Simulation summary

We ran HSE12s on Ga2SSe2 in #8 and found that its calculated minimum direct band gap is 1.813 eV.

We ran SG4 on ordered MgS0.8Se0.2 in #139 and found that its calculated minimum direct band gap is 2.631 eV.

As measured, bulk MoTe2 (P63/mmc) has a smallest direct gap of 1.03 eV (room-temperature photoluminescence). We ran hybrid DFT (HSE06) on a sheet of MoTe2 in P-6m2 (3 layers) and found that its calculated minimum direct band gap is 1.392 eV.

When Pb2SnS2Te in #164 is calculated with hybrid DFT (HSE06), the calculated minimum direct band gap is 0.599 eV.

When Tl2HgBr4 in #12 is calculated with HSEsol, the calculated minimum direct band gap is 2.816 eV.

We ran hybrid DFT (HSE06) on ordered CdS0.2Te0.8 (100) in #119 (slab thickness = 4.5 Å) and found that its calculated minimum direct band gap is 2.406 eV.

When a 2D form of GeAsSe in #12 (thickness of 2 layers) is calculated with r²SCAN+D3(BJ)-ATM, the calculated minimum direct band gap is 0.941 eV.

We ran HISS on the (100) surface of Hg2SnSiAs4 in I-4 (15.0 Å film) and found that its calculated minimum direct band gap is 1.242 eV.

We ran hybrid DFT (HSE06) on LiAuS2 (100) in #12 (slab thickness = 13.4 Å) and found that its calculated minimum direct band gap is 2.011 eV.

When ordered Cd0.75Hg0.25Se0.25Te0.75 in #8 is calculated with hybrid DFT (HSE06), the calculated minimum direct band gap is 0.794 eV.

Measurements on Sc2Se3 (Fddd) find a band gap of 2.13 eV. We ran HISS on Sc2Se3 in Fddd and found that its calculated minimum direct band gap is 1.887 eV.

When RbAgS3 in #15 is calculated with DFT (LDA), the calculated minimum direct band gap is 1.627 eV.

In the lab, bulk LaScO3 (Pnma) shows a band gap of 6.0 eV (onset of optical conductivity). We ran DFT (LDA) on LaScO3 (11-20) in #187 (slab thickness = 11.9 Å) and found that its calculated minimum direct band gap is 1.690 eV.

When a 2D form of SrCdAsI in #166 (number of layers: 1) is calculated with HSE12, the calculated minimum direct band gap is 1.688 eV and the mh* (harmonic average over directions) is 0.245 m_e.

When CsPbBiCl6 (11-20) in #149 (slab thickness = 3.7 Å) is calculated with DFT (PBEsol), the calculated minimum direct band gap is 3.096 eV.

We ran HSE12s on a sheet of TiS2I2 in C2/m (2 layers) and found that its calculated minimum direct band gap is 1.848 eV.

We ran hybrid DFT (HSE06) on Pb2SnS3 (100) in #44 (slab thickness = 8.3 Å) and found that its calculated minimum direct band gap is 1.715 eV.

When PtSbAs (001) in #198 (slab thickness = 12.4 Å) is calculated with N12-SX, the calculated minimum direct band gap is 0.360 eV.

We ran HISS on Zr2N2Te (11-20) in #194 (slab thickness = 5.5 Å) and found that its calculated minimum direct band gap is 1.690 eV.

When BaZn2Sb2 (010) in #62 (slab thickness = 9.0 Å) is calculated with r²SCAN+D3(BJ), the calculated minimum direct band gap is 1.009 eV.

We ran HSEsol on Mg2AgAlSe4 (100) in #121 (slab thickness = 11.9 Å) and found that its calculated minimum direct band gap is 2.130 eV.

We ran DFT (r2SCAN) on Li3Ba2NbN4 (001) in #15 (slab thickness = 14.3 Å) and found that its calculated minimum direct band gap is 1.994 eV.

When a 2D form of HfTeHI in #160 (thickness of 2 layers) is calculated with HISS+SOC, the calculated minimum direct band gap is 1.355 eV and the mh* (harmonic average over directions) is 0.514 m_e.

When bulk GaSb (F-43m) is measured, the band gap is 0.8 eV (80 K, optical absorption edge). We ran DFT (PBEsol) on GaSb (001) in #136 (slab thickness = 4.3 Å) and found that its calculated minimum direct band gap is 1.391 eV.